Calculated properties

monoclinic VTi3Si4 (space group Pm), at 20 GPa | GGA-PBEsol | N(E) within ~0.2 eV of E_F: 0.475 states/eV per atom
rhombohedral ordered Ga0.5Al1.5O3 (space group R3) | PBE0 | calculated smallest direct gap: 7.516 eV; vs measured: Ga0.5Al1.5O3 (alloy, R-3c): band gap = 7.88 eV (film, XPS energy-loss onset)
CdZn3Se4 (space group P-43m), +0.8% biaxial strain in the (001) plane | GGA-PBEsol | hole effective mass (harmonic mean over directions): 0.195 m₀ | E_strain: 0.521 meV atom⁻¹ | average in-plane stress (tensile positive): 0.525 GPa
tetragonal ordered Mg0.5Hg0.5Cl2 (space group P-4m2), at 1 GPa | GW (G₀W₀@PBE) | calculated smallest direct gap: 3.981 eV
orthorhombic WGeO4 (space group Pnna), +0.5% biaxial strain in the (010) plane | r²SCAN | cell volume per atom: 13.3 A^3/atom
CaZrSb2 (space group R-3m), on the lattice of CaZrBi2 | GGA-PBE | N(E) within ~0.2 eV of E_F: 0.257 states/eV per atom | Fermi velocity averaged over the Fermi surface: 5.325 10⁵ m/s
Cu2InGaS4 (space group I-4), -0.5% biaxial strain in the (001) plane | GGA-PBE | effective mass of electrons: 0.07 m₀
MoTe2, 2D slab, +2.4% biaxial strain in its plane | r²SCAN | frequency of the lowest Γ-point optical mode (negative values denote imaginary frequencies): 115.2 1/cm
Al2AsSb (space group F-43m) | MACE-MPA-0 (machine-learned potential) | shear modulus (VRH average): 27.96 GPa | modulus of elasticity (Hill average): 72.68 GPa | highest Γ-point phonon frequency of the simulation cell: 317.0 1/cm | relative energy E_rel (reference: P-4m2 ordering): 0.160 meV atom⁻¹
rhombohedral HfSrP2 (space group R-3m), at 1 GPa | SevenNet-l3i5 (machine-learned potential) | frequency of the lowest Γ-point optical mode (negative values denote imaginary frequencies): 81.58 1/cm
rhombohedral ordered Sb0.5P1.5AsGa2 (space group R3m) | PET-OMat-S (machine-learned potential) | elastic stiffness c11: 68.14 GPa | elastic stiffness c12: 64.42 GPa | elastic stiffness c13: 33.14 GPa | elastic stiffness c33: 89.16 GPa | elastic stiffness c44: -191.4 GPa
orthorhombic ordered Sn0.5Ge0.5N (space group Ima2), +1% biaxial strain in the (001) plane | PW91 | cell volume per atom: 14.9 A^3/atom
Cs2AgTaS4 (space group Fddd) | GGA-PBEsol | cell volume per atom: 31.5 A^3/atom; vs measured: volume = 32.40 Å³/atom (diffraction)
monoclinic MnSbSe2I (space group C2/m), spins alternating (001) planes | r²SCAN | calculated smallest direct gap: 1.037 eV
Tl4O3, 2D slab, +1% biaxial strain in its plane | vdW-DF-cx | ionization potential (IP): 4.54 eV
body-centered tetragonal In | PET-OMat-S (machine-learned potential) (remark: doubtful: it relaxed to a cell whose proportions differ from the given one's by over 8%) | elastic stiffness c11: 43.28 GPa | elastic stiffness c12: 35.18 GPa | elastic stiffness c13: 35.21 GPa | elastic stiffness c33: 43.40 GPa | elastic stiffness c44: -0.18 GPa; vs measured: C11 = 45 GPa, C12 = 39.5 GPa (single crystal, 293 K), C13 = 41.51 GPa (tetragonal, single crystal, 300 K, adiabatic), C33 = 44.4 GPa (single crystal, 293 K), C44 = 6.46 GPa (single crystal)